When AlTl2KF6 (space group Fm-3m) is calculated with DFT (r2SCAN), the ΔEf is -3.0 eV/atom. When Rb2CO3 (rubidium carbonate) (space group Cmcm) is calculated with DFT (r2SCAN), the ΔEf is -1.8 eV/atom. Measurements on Rb2CO3 (P21/c) find a formation enthalpy of -270.2 kcal/mol. When Ni3Mn2Ca (space group P6/mmm) is calculated with DFT (r2SCAN), the ΔEf is -0.1 eV/atom. When Sn5Mn3Li6O16 (space group P2/m) is calculated with r2SCAN+U, the ΔEf is -2.0 eV/atom. When FeTiP (space group Pnma) is calculated with DFT (r2SCAN), the ΔEf is -1.0 eV/atom. We ran rev-vdW-DF2 on 4H-tin disulfide and found that its ΔEf is -0.4 eV/atom. In the lab, SnS2 (P-3m1) shows a formation enthalpy of -153 kJ/mol, or -0.529 eV per atom. When FeMgLiF6 (space group P-421m) is calculated with r2SCAN+U, the ΔEf is -3.1 eV/atom. We ran DFT (PBE) on ZrFe4Co6Pd (space group P4/mmm) and found that its ΔEf is -0.1 eV/atom. We ran r2SCAN+rVV10 on Ta2Bi (space group P-3m1) and found that its ΔEf is 0.2 eV/atom. When BaPt2Ga3 (space group P6/mmm) is calculated with DFT (r2SCAN), the ΔEf is -0.7 eV/atom. When BeNiCo3B3 (space group Pmn21) is calculated with DFT (PBEsol), the ΔEf is -0.4 eV/atom. We ran DFT (r2SCAN) on Al6AuNiY2 (space group P4mm) and found that its ΔEf is -0.6 eV/atom.